With PET-OMat-S (machine-learned potential), we obtain for Y2ZrC3 in C2/m a V/N of 15.2 Å³ per atom. Experimentally, NaCuO (I4/mmm) has a volume of 15.27 Å³/atom (diffraction). With DFT-r2SCAN, we obtain for NaCuO in I4/mmm, tetragonal a V/N of 14.9 Å³ per atom.